Calculated properties

Task: estimate the r2SCAN result for cubic Pt$_3$Al (space group No. 221).
Answer: bulk modulus 248 GPa

Task: estimate the r2SCAN result for tetragonal Zr$_2$RuCd (space group No. 123).
Answer: bulk modulus 130 GPa

Task: estimate the r2SCAN result for WNiBe (space group Pnma).
Answer: bulk modulus 256 GPa

Task: estimate the r2SCAN result for ScTi2CuB5 (space group P-3m1, no. 164).
Answer: bulk modulus 191 GPa

Task: estimate the r2SCAN result for orthorhombic TiFeGe (space group No. 62).
Answer: bulk modulus 142 GPa

Q: What does r2SCAN give for monoclinic GdTiMoN$_4$ (space group No. 12)?
A: The bulk modulus is 205 GPa.

Q: What does r2SCAN give for hexagonal TiCuAl (space group No. 194)?
A: The bulk modulus is 130 GPa.

Task: estimate the PBE result for CsCl-type TbMg.
Answer: bulk modulus 41 GPa

Task: estimate the r2SCAN result for ScPtCd (space group Cmcm).
Answer: bulk modulus 115 GPa

Task: estimate the r2SCAN result for Ba2Pt9Ag2Hg6 (space group R-3m) (no spin).
Answer: bulk modulus 123 GPa

Task: estimate the r2SCAN result for cubic ThS (space group No. 225).
Answer: bulk modulus 124 GPa
In the lab, it shows a bulk modulus of 145 GPa (high-pressure X-ray diffraction).

Task: estimate the r2SCAN result for tetragonal LiNi$_2$As$_2$ (space group No. 139).
Answer: bulk modulus 87 GPa

Q: What does PBE give for tetragonal Ti$_2$Ga$_3$ (space group No. 83)?
A: The bulk modulus is 108 GPa.

Task: estimate the r²SCAN+rVV10 result for monoclinic NaSb (space group No. 14).
Answer: bulk modulus 24 GPa

Q: What does r2SCAN give for hexagonal U$_2$Si (space group No. 191)?
A: The bulk modulus is 153 GPa.

Task: estimate the PBE result for orthorhombic TbCrO$_3$.
Answer: bulk modulus 189 GPa

Task: estimate the r²SCAN+rVV10 result for tetragonal CsSrBi (space group No. 129).
Answer: bulk modulus 16 GPa

Task: estimate the r2SCAN result for rhombohedral BaHf(BO$_3$)$_2$ (space group No. 148).
Answer: bulk modulus 100 GPa

Task: estimate the r²SCAN+rVV10 result for antifluorite Li$_2$Te.
Answer: bulk modulus 28 GPa

Q: What does r2SCAN give for tetragonal BaPd$_2$As$_2$ (space group No. 123)?
A: The bulk modulus is 63 GPa.

Q: What does r²SCAN+rVV10 give for orthorhombic BiCuSe$_2$ (space group No. 62)?
A: The bulk modulus is 51 GPa.

Q: What does r2SCAN give for ZnBe4S5 (space group I-4)?
A: The bulk modulus is 93 GPa.

Task: estimate the r2SCAN result for orthorhombic KLaTa$_2$O$_7$ (space group No. 38).
Answer: bulk modulus 82 GPa

Q: What does PBE give for Nb5VSn2 (space group P-4m2)?
A: The bulk modulus is 159 GPa.

Q: What does PBE give for PrGa2 (space group P6/mmm)?
A: The bulk modulus is 69 GPa.

Task: estimate the r²SCAN+rVV10 result for tetragonal LiHoF$_4$ (space group No. 125).
Answer: bulk modulus 97 GPa

Q: What does r²SCAN+rVV10 give for cubic Cs$_2$TlBiCl$_6$ (space group No. 225)?
A: The bulk modulus is 21 GPa.

Q: What does r²SCAN+rVV10 give for Cs2PdI2Br4 (space group I4/mmm)?
A: The bulk modulus is 18 GPa.

Task: estimate the r2SCAN result for orthorhombic LaPtZn$_2$ (space group No. 63) (no spin).
Answer: bulk modulus 80 GPa

Task: estimate the r²SCAN+rVV10 result for monoclinic HoScO$_2$Cl$_2$ (space group No. 11).
Answer: bulk modulus 47 GPa

Q: What does r2SCAN give for orthorhombic Ta$_2$Nb$_2$Pd (space group No. 69)?
A: The bulk modulus is 192 GPa.

Q: What does r2SCAN give for orthorhombic W$_2$FeNiSi$_2$ (space group No. 63) (no spin)?
A: The bulk modulus is 298 GPa.